DFT results

Compound & Symmetry & Functional & Volume [Å³ per atom] & experimental value \\
\hline
α-pentatantalum trisilicide & - & PBE+D3 & 15.6 & volume 15.76 Å³/atom (diffraction) \\
cubic lanthanum(III) oxide & Ia$\bar{3}$, #206 & B3LYP & 18.8 & volume 18.62 Å³/atom (diffraction) \\
RbBa2P5O15 & Pc & vdW-DF-cx & 15.0 & volume 14.94 Å³/atom (173 K, diffraction) \\
vysotskite (palladium monosulfide) & - & RPBE & 18.2 & volume 17.08 Å³/atom (diffraction) \\